First-principles data

TaSiC2 [P3m1] was studied in PET-OMat-S (machine-learned potential), where its enthalpy of formation equals 0.08 eV atom⁻¹.
Within r2SCAN, the (010) surface of GaAlSb2 [Pmc21] (22.5 Å film) is found to have an E_vac − E_CBM of 4.00 eV.
The (101) face of tetragonal CuO (copper oxide) [P4₂/mmc] (t_film = 7.7 Å) was studied in r2SCAN, where its work function equals 5.39 eV. Experiment gives CuO (C2/c) a work function of 5.34 eV (photoelectric threshold of semiconductor, surface possibly not fully clean).
epsilon-FeSi-type NiSi was studied in r2SCAN, where its DOS near E_F (about ±0.2 eV) equals 0.312 states/eV per atom.
Within PBEsol, the neutral point defect V_{Ge} (next to 4 Ge) in trigonal PbSiGe₂ [P3m1] (32 atoms per supercell) is found to have a mean outward NN displacement Δr around the defect of -0.357 angstrom and a maximum host-atom displacement of 0.441 angstrom.
Within PBEsol, the point defect P_{O} in t-ZrO₂ (1 of 16 replaced) (remark: doubtful) is found to have a total spin magnetic moment of the cell of 1 Bohr magnetons and a highest spin magnetic moment among all atomic sites of 0.270 Bohr magnetons.
Within PBE, the point defect Cu_{Cd} in zinc-blende CdSe [F4̄3m] (1 of 16 replaced) (remark: doubtful: the moment doesn't fit the electron count, so bands are partly filled on this k-mesh) is found to have a total spin magnetic moment of the cell of 0.643 Bohr magnetons and a highest spin magnetic moment among all atomic sites of 0.166 Bohr magnetons.
Within SevenNet-l3i5 (machine-learned potential), trigonal SnCd₂Se₂Te (112̄0) [P3m1] (t_film = 4.2 Å) is found to have a surface energy σ of 0.05 J m-2.
orthorhombic RhCu₃ intermetallic [Cmmm] was studied in LDA (remark: doubtful: it includes the strain energy of another functional's geometry), where its enthalpy of formation equals 0.05 eV atom⁻¹.
cubic Ti₂MoAl intermetallic [Fm3̄m] was studied in LDA, where its DOS near E_F (about ±0.4 eV) equals 0.687 states/eV per atom.
The neutral point defect In_{P} in cubic Al₃InP₄ (aluminum indium phosphide) [P4̄3m] (32 atoms per supercell) was studied in PBE+D3 (remark: doubtful: the moment doesn't fit the electron count, so bands are partly filled on this k-mesh), where its total spin magnetic moment of the cell equals 1.466 Bohr magnetons and its highest spin magnetic moment among all atomic sites equals 0.502 Bohr magnetons.
The (11-20) surface of RbSbF6 [R-3] (7.7 Å film) was studied in r2SCAN, where its ionisation energy equals 10.21 eV.
Within PBE, rhombohedral Hg₂AsI (112̄0) [R3m] (t_film = 9.0 Å) is found to have an E_vac − E_CBM of 3.27 eV.
Within PBE, Ba substituting for Cs in tetragonal CsO2 [I4/mmm] (1 in 8) is found to have an a-axis length of 4.378 angstrom, a c lattice constant of 7.244 angstrom, an average bond length at the dopant site (10 nearest neighbors) of 2.830 angstrom and a relative change in volume per atom of -5.164 %.
The (112̄0) face of rhombohedral TiMoC₂ (titanium molybdenum carbide) [R3̄m] (t_film = 4.5 Å) was studied in r2SCAN, where its mean nearest-neighbour (NN) spacing equals 2.094 angstrom, its film thickness (nucleus to nucleus) equals 3.111 angstrom and its minimum nearest-neighbour distance equals 2.042 angstrom.
The point defect Pt_{Co} in orthorhombic TiMoCo intermetallic [Ima2] (1 of 8 replaced) was studied in PBE (remark: doubtful: it includes the strain energy of another functional's geometry), where its ΔE_sub equals -0.47 eV.
Within r2SCAN, the point defect N_{O} (next to 2 Ir and 1 Ti) in orthorhombic TiIrO₄ (titanium iridium oxide) [Cmmm] (dopant: N, 6.25%) is found to have a DOS near E_F (about ±0.4 eV) of 0.339 states/eV per atom.
Within PBEsol, a neutral Mg-on-Zn antisite in MgZnO2 [R-3m] (28-atom cell, from the pure elements) is found to have an E_form of -2.91 eV.
Within rev-vdW-DF2, trigonal SnGeSbGaTe₅ [P3m1] (remark: doubtful: it includes the strain energy of another functional's geometry) is found to have a mixing enthalpy with respect to P3m1 Ge₂SbGaTe₅ and P3m1 Sn₂SbGaTe₅ of 3.252 meV atom⁻¹.
Within PBEsol, the neutral point defect Liᵢ in trigonal YScN₂ (yttrium scandium nitride) [P3m1] (supercell size: 36 atoms, reference: pure elements) is found to have an E_form of 1.53 eV.
tetragonal LaPtGe (lanthanum platinum germanide) [I4₁md] was studied in PBEsol, where its a-axis length equals 4.245 angstrom, its c lattice constant equals 14.92 angstrom, its crystallographic density D_x equals 10.04 g/cm³, its mean nearest-neighbour (NN) spacing equals 2.721 angstrom and its minimum nearest-neighbour distance equals 2.465 angstrom. In the lab, LaPtGe (I41md) shows a = 4.266, c = 14.955 Å (powder XRD).
The (100) surface of YAl4N5 [C2/m] (17.4 Å film) was studied in PBEsol, where its E_vac − E_CBM equals 5.01 eV.
Within LDA, the point defect H_{N} in δ′-Ti₂N (1 of 10 replaced) is found to have a DOS near E_F (about ±0.4 eV) of 0.604 states/eV per atom.
A sheet of GaTe was studied in PBEsol, where its computed electronic band gap equals 1.42 eV.
Within HSE06, orthorhombic InGaAsP [Pmc2₁] is found to have a computed electronic band gap of 1.13 eV.
A neutral Na-on-Ti antisite (6-fold site) in NaBiTi2O6 [R3] (30-atom cell, from the pure elements) was studied in r2SCAN, where its E_form equals 9.37 eV.
Cu2CdSn [P-6m2] was studied in PBE, where its volume per atom equals 19.1 Å³ per atom.
The neutral point defect V_{Se} (site 1 of 7) in trigonal TiZr₃SSe₇ [P3m1] (supercell size: 36 atoms, reference: pure elements) was studied in PBE+D3(BJ), where its E_form equals 3.09 eV.
Within PBE, trigonal Ti₃Nb₃Al₂C₄ (titanium niobium aluminum carbide) [P3m1] is found to have a DOS near E_F (about ±0.4 eV) of 0.337 states/eV per atom.
trigonal Sn₄S₄Te₃Se [P3m1] was studied in PBE+D3(BJ), where its computed electronic band gap equals 0.00 eV.
Zn substituting for Al (site 2 of 3) in ReAl6 [Cmcm] (1 in 24) was studied in PET-MAD-S 1.6 (machine-learned potential), where its ΔE_sub equals 0.21 eV.
Within PBE, monoclinic BaSeS [Cc] is found to have an average distance from S to the nearest atom of 2.292 angstrom and an average distance from Se to the nearest atom of 2.292 angstrom.